| Compound | Space group | System | Method | Remark | Result | measured |
|---|---|---|---|---|---|---|
| vacancy-ordered double perovskite Cs2TeCl6 | Fm-3m | - | DFT (LDA) | - | lowest optical phonon at the zone centre (negative if imaginary) 56.69 cm⁻¹ | - |
| TlSe-type InGaSe2 | I4/mcm | +0.75% biaxial strain in the (110) plane | DFT-r2SCAN | - | lattice constant a 8.124 Å; lattice constant c 6.379 Å; density 5.404 g/cm³; mean distance to the nearest neighbour 2.625 Å; shortest distance from Ga to its first shell of neighbours 2.436 Å; longest distance from Ga to its first shell of neighbours 2.438 Å | unstrained InGaSe2 (I4/mcm): a = 8.051, c = 6.317 Å (X-ray diffraction) |
| wurtzite InSb | P6_3mc, No. 186 | uniaxially strained by +2.4% along [1-100], zero transverse strain | DFT-PBE | - | calculated band gap 0.00 eV | unstrained InSb (sphalerite, F-43m): band gap 0.17 eV (300 K, direct) |
| HfSiO4 | Cmmm, No. 65 | - | SevenNet-l3i5+D3(BJ) (machine-learned potential) | - | energy of formation -3.01 eV/atom | HfSiO4 (hafnon (zircon structure), I41/amd): formation enthalpy -2050.6 kJ/mol (298 K, drop solution calorimetry) |
| YScGaN3 | P3m1, No. 156 | - | GW (G0W0@PBE) | - | calculated band gap 1.53 eV | - |
| SrTiO3 | P4mm, No. 99 | - | DFT (LDA) | - | calculated smallest direct gap 2.205 eV | SrTiO3 (cubic perovskite, Pm-3m): smallest direct gap 3.75 eV |
| ReMn5Pt2 | P4/mmm, No. 123 | +3% (001) biaxial strain | DFT-PBE | doubtful | energy relative to the unstrained cell 15.95 meV/atom; mean in-plane stress, positive in tension 4.632 GPa | - |
| MnGeSSe | Pmn2_1, No. 31 | - | RPBE | doubtful: it includes the strain energy of another functional's geometry | energy of formation -0.26 eV/atom | - |